Calculated properties

When a P_Al[0] center (site 1 of 2) in Al3Ga4P7 (space group No. 44) (28-atom supercell) is calculated with r²SCAN+D3(BJ)-ATM, the computed largest energy gap near the Fermi level is 0.869 eV and the computed energy gap between occupied and unoccupied states is 0.083 eV.
We ran DFT-HSE06 on a Mg_i[0] center in F6MgRb2Zn (space group No. 123) (30-atom supercell) and found that its computed largest energy gap near the Fermi level is 4.926 eV and its computed energy gap between occupied and unoccupied states is 4.926 eV.
When a neutral N interstitial in Sc3InAl2N6 (space group Pmmm) (48-atom cell) is calculated with r²SCAN0, the computed largest energy gap near the Fermi level is 2.545 eV, the computed energy gap between occupied and unoccupied states is 2.545 eV, the net spin magnetic moment per cell is 1 Bohr magnetons and the largest on-site spin moment is 0.239 Bohr magnetons.
When a Se_F center (site 1 of 3) in monoclinic F6Na3Sc (1 in every 24 substituted) is calculated with DFT-HSE06, the computed largest energy gap near the Fermi level is 3.501 eV, the computed energy gap between occupied and unoccupied states is 2.018 eV, the net spin magnetic moment per cell is 1 Bohr magnetons and the largest on-site spin moment is 0.641 Bohr magnetons.
We ran HSE03 on Al3Ga5Sb8 (space group No. 35) and found that its computed largest energy gap near the Fermi level is 0.906 eV and its computed energy gap between occupied and unoccupied states is 0.906 eV.
When an O_i[0] center in O12Pb3SrTi4 (space group No. 38) (40-atom supercell) is calculated with DFT-HSE06 (remark: doubtful: the cell isn't fully relaxed), the computed largest energy gap near the Fermi level is 3.377 eV and the computed energy gap between occupied and unoccupied states is 3.377 eV.
When AsCaMg2Sb (space group No. 156) is calculated with DFT-HSE06, the computed largest energy gap near the Fermi level is 1.572 eV and the computed energy gap between occupied and unoccupied states is 1.572 eV.
We ran DFT-HSE06 on a Vac_H[0] center in Ba2HN (space group No. 160) (28-atom supercell) and found that its computed largest energy gap near the Fermi level is 1.044 eV, its computed energy gap between occupied and unoccupied states is 1.033 eV, its net spin magnetic moment per cell is 1 Bohr magnetons and its largest on-site spin moment is 0.018 Bohr magnetons.
When a Ga_Cd center in CdHgTe2 (space group No. 122) (1 in every 8 substituted) is calculated with DFT-HSE06, the computed largest energy gap near the Fermi level is 0.448 eV and the computed energy gap between occupied and unoccupied states is 0.000 eV.
When Ag2Cl6MnPb (space group No. 148) is calculated with DFT-r2SCAN, the computed largest energy gap near the Fermi level is 3.087 eV and the computed energy gap between occupied and unoccupied states is 3.087 eV.
We ran DFT-HSE06 on a Si_As center in As3Ga4In2Sb3 (space group No. 157) (1 in every 9 substituted) and found that its computed largest energy gap near the Fermi level is 0.369 eV and its computed energy gap between occupied and unoccupied states is 0.000 eV.
We ran r²SCAN+rVV10 on a Cl_O center in NiO3Pt (space group No. 148) (1 in every 24 substituted) (remark: not the ground state) and found that its computed largest energy gap near the Fermi level is 0.662 eV and its computed energy gap between occupied and unoccupied states is 0.503 eV.
We ran DD-RSH-CAM on spinel GeNi2O4 and found that its computed largest energy gap near the Fermi level is 4.642 eV, its computed energy gap between occupied and unoccupied states is 4.642 eV and its largest on-site spin moment is 1.802 Bohr magnetons. In experiments on GeNi2O4 (Fd-3m), the ordered moment is 2.2 μB (spinel, for Ni, neutron diffraction).
We ran DFT (LDA) on a Sb_Te center (next to 2 Cd and 2 Zn) in CdTe2Zn (space group No. 5) (5.56% Sb substitution) and found that its computed largest energy gap near the Fermi level is 0.548 eV and its computed energy gap between occupied and unoccupied states is 0.000 eV.
We ran HSE12s on half-Heusler RhSbZr and found that its computed largest energy gap near the Fermi level is 1.408 eV and its computed energy gap between occupied and unoccupied states is 1.408 eV.
We ran DFT-HSE06 on Ni substituting for Si in chalcopyrite MgSiP2 (space group I-42d) (1 in 16) and found that its computed largest energy gap near the Fermi level is 0.583 eV, its net spin magnetic moment per cell is 2 Bohr magnetons and its largest on-site spin moment is 1.005 Bohr magnetons. In experiments on undoped MgSiP2 (chalcopyrite, I-42d), the band gap is 2.34 eV (UV-vis-NIR transmittance).
We ran GAM on a Cd_Ag center in AgCaClSe (space group No. 166) (1 in every 8 substituted) (remark: doubtful: the moment doesn't fit the electron count, so bands are partly filled on this k-mesh) and found that its computed largest energy gap near the Fermi level is 1.473 eV and its computed energy gap between occupied and unoccupied states is 0.000 eV.
We ran PBEsol+D3(BJ) on Al3As3In2P2 (space group No. 8) and found that its computed largest energy gap near the Fermi level is 1.164 eV and its computed energy gap between occupied and unoccupied states is 1.164 eV.
We ran DFT-HSE06 on a Vac_In[0] center (site 2 of 2) in CsIn2O2Rb (space group No. 8) (36-atom supercell) and found that its computed largest energy gap near the Fermi level is 1.102 eV and its computed energy gap between occupied and unoccupied states is 0.000 eV.
When monoclinic InVO4 (space group C2/m) is calculated with DD-r²SCANH, the computed largest energy gap near the Fermi level is 5.859 eV and the computed energy gap between occupied and unoccupied states is 5.859 eV.
When a Bi_Mo center in ε-MoO3 (25% Bi substitution) is calculated with DSH, the computed largest energy gap near the Fermi level is 3.493 eV, the computed energy gap between occupied and unoccupied states is 3.493 eV and the net spin magnetic moment per cell is 1 Bohr magnetons. Experimentally, undoped MoO3 (α, orthorhombic) has a band gap of 3.0 eV (bulk, approximate value).
When a Cl_Se center in a sheet of MoSSe (1 in every 12 substituted) is calculated with DFT-PBEsol, the computed largest energy gap near the Fermi level is 1.451 eV and the computed energy gap between occupied and unoccupied states is 0.000 eV.
We ran RS-DDH on a Cl_i[0] center in vacancy-ordered double perovskite Cl6Rb2Zr (space group No. 225) (36-atom supercell) (remark: doubtful) and found that its computed largest energy gap near the Fermi level is 2.960 eV.
When Bi3AsS6 (space group Cmc21) is calculated with DSH, the computed largest energy gap near the Fermi level is 2.018 eV and the computed energy gap between occupied and unoccupied states is 2.018 eV.
When B6As5Sb (space group Pm) is calculated with DFT-HSE06, the computed largest energy gap near the Fermi level is 1.506 eV and the computed energy gap between occupied and unoccupied states is 1.506 eV.
When a N_Se center in AlGa3SeTe5 (space group No. 8) (1 in every 5 substituted) is calculated with DFT-HSE06, the computed largest energy gap near the Fermi level is 1.366 eV and the computed energy gap between occupied and unoccupied states is 0.000 eV.
We ran DFT-HSE06 on a Vac_Te[0] center (site 2 of 4) in CsTe4 (space group No. 14) (40-atom supercell) and found that its computed largest energy gap near the Fermi level is 1.121 eV and its computed energy gap between occupied and unoccupied states is 1.121 eV.
When a Vac_Ca[0] center (14-fold site) in Ca9O2Sn3 (space group No. 164) (28-atom supercell) is calculated with DFT-HSE06, the computed largest energy gap near the Fermi level is 0.231 eV, the computed energy gap between occupied and unoccupied states is 0.231 eV, the net spin magnetic moment per cell is 2 Bohr magnetons and the largest on-site spin moment is 0.032 Bohr magnetons.
When Sb substituting for Zn in Zn2Ti3O8 (space group C2/m) (1 in 4) is calculated with GW (G0W0@r²SCAN) (remark: doubtful), the computed largest energy gap near the Fermi level is 1.692 eV.
When MgSTe3Zn3 (space group No. 38) is calculated with DFT-HSE06, the computed largest energy gap near the Fermi level is 1.419 eV and the computed energy gap between occupied and unoccupied states is 1.419 eV.
When gahnite (Al2O4Zn) is calculated with M05-2X, the computed largest energy gap near the Fermi level is 9.742 eV and the computed energy gap between occupied and unoccupied states is 9.742 eV.
We ran B3LYP on an Ag_Mo center in scheelite-type BaMoO4 (space group No. 88) (1 in every 4 substituted) and found that its computed largest energy gap near the Fermi level is 1.879 eV, its computed energy gap between occupied and unoccupied states is 1.879 eV, its net spin magnetic moment per cell is 3 Bohr magnetons and its largest on-site spin moment is 0.777 Bohr magnetons. When undoped BaMoO4 (scheelite, I41/a) is measured, the optical gap is 4.3 eV (powder, solid-state synthesis at 900 C, crystallite size 154 nm, UV-Vis absorption).